Calculated properties

IrO2 [P42/mnm], -3% biaxial strain in the (001) plane by PBE → volume per atom 10.5 Å³/atom; vs lab value: unstrained IrO2 (P42/mnm): volume = 10.68 Å³/atom (diffraction)
rhombohedral Sr2BiTaO6 [R-3, #148] by LAK → volume per atom 15.2 Å³/atom
orthorhombic Ni2AuAg [Pmm2, #25] by SevenNet-0 (machine-learned potential) → volume per atom 14.6 Å³/atom
CaZnGe2O6 [P4/mmm] by MACE-MPA-0 (machine-learned potential) → volume per atom 10.6 Å³/atom; vs lab value: CaZnGe2O6 (C2/c): volume = 12.01 Å³/atom (298 K, diffraction)
trigonal WMoS3Se [P3m1, #156], (0001)-plane biaxial strain: +1.2% by r2SCAN+D3(BJ) → volume per atom 18.9 Å³/atom
orthorhombic In3NSb2 [Immm, #71] by rev-vdW-DF2 → volume per atom 23.4 Å³/atom
rock-salt rubidium chloride by PBE → volume per atom 37.6 Å³/atom; vs lab value: volume = 35.63 Å³/atom (diffraction)
cubic GdLaPd4 [F-43m, #216], (001)-plane biaxial strain: +1% by PET-OMat-S (machine-learned potential) → volume per atom 20.0 Å³/atom
BaCaTi2O6 [P4/mmm] by MACE-MPA-0+D3(BJ) (machine-learned potential) → volume per atom 12.2 Å³/atom
calcite-type indium orthoborate by WC → volume per atom 10.5 Å³/atom; vs lab value: volume = 10.36 Å³/atom (296 K, diffraction)
orthorhombic BeSnCTe [I212121, #24], under 3 GPa by MACE-MPA-0 (machine-learned potential) → volume per atom 18.4 Å³/atom
monoclinic Al2TaNbO8 [Cm, #8] by r2SCAN+D3(BJ)-ATM → volume per atom 11.7 Å³/atom
hexagonal Ta4Ru2C3N3 [P-62m, #189], (10-10)-plane biaxial strain: +3% by PBEsol → volume per atom 11.0 Å³/atom
tetragonal SrCo2P2 [I4/mmm, #139], uniaxial strain ∥ [001]: +1.6% by PBEsol → volume per atom 15.9 Å³/atom; vs lab value: unstrained SrCo2P2 (I4/mmm): volume = 16.71 Å³/atom (diffraction)
monoclinic hafnium titanate [P21, #4], (001)-plane biaxial strain: -0.75% by PET-OMat-S+D3(BJ) (machine-learned potential) → volume per atom 10.5 Å³/atom
monoclinic La4YLuO9 [Cm, #8], (100)-plane biaxial strain: -0.5% by PBEsol → volume per atom 14.9 Å³/atom
rhombohedral Mg2CdZnO4 [R3m, #160] by PBE → volume per atom 10.7 Å³/atom
orthorhombic SnSi2O6 [C222, #21], under 12 GPa by PBE → volume per atom 11.9 Å³/atom
tetragonal YAgOSe [I41md, #109] by MACE-MPA-0+D3(BJ) (machine-learned potential) → volume per atom 18.8 Å³/atom
tetragonal TiCuPtAl [P4mm, #99] by SevenNet-l3i5 (machine-learned potential) → volume per atom 14.7 Å³/atom
Cd3CS [Pmmm] by PBE → volume per atom 21.0 Å³/atom
Y2Sc3AlN6 [P3m1], +0.5% biaxial strain in the (0001) plane by PET-OMat-S (machine-learned potential) → volume per atom 12.2 Å³/atom
cubic MoBr6 [Im-3m, #229] by r2SCAN+rVV10 → volume per atom 40.5 Å³/atom
orthorhombic FePtNi2 [Pmm2, #25] by EAM (force field) → volume per atom 11.7 Å³/atom
monoclinic Ni3Ag3Sn2 [Pm, #6], uniaxial strain ∥ [100]: +0.8% by PET-OMat-S (machine-learned potential) → volume per atom 16.3 Å³/atom
tetragonal zirconium oxysulfide [I-4m2, #119] by MACE-MPA-0 (machine-learned potential) → volume per atom 19.3 Å³/atom; vs lab value: ZrOS (P213): volume = 15.40 Å³/atom (diffraction)
Ga4P3As [R3m] by SevenNet-0 (machine-learned potential) → volume per atom 21.5 Å³/atom
tetragonal BaSr2Ti3O9 [P4/mmm, #123], (001)-plane biaxial strain: +0.8% by PBEsol → volume per atom 12.1 Å³/atom
Sn2CSe6 [C222], at 4.5 GPa by PET-OMAD-S (machine-learned potential) → volume per atom 28.7 Å³/atom
trigonal AgCu [P3m1, #156], (11-20)-plane biaxial strain: -2.25% by EAM (force field) → volume per atom 14.4 Å³/atom
K6NI3 [Fm-3m] by PBEsol → volume per atom 42.5 Å³/atom
tetragonal Mn2AgAl [P4/mmm, #123], AFM, alternating (001) planes by LDA → volume per atom 13.2 Å³/atom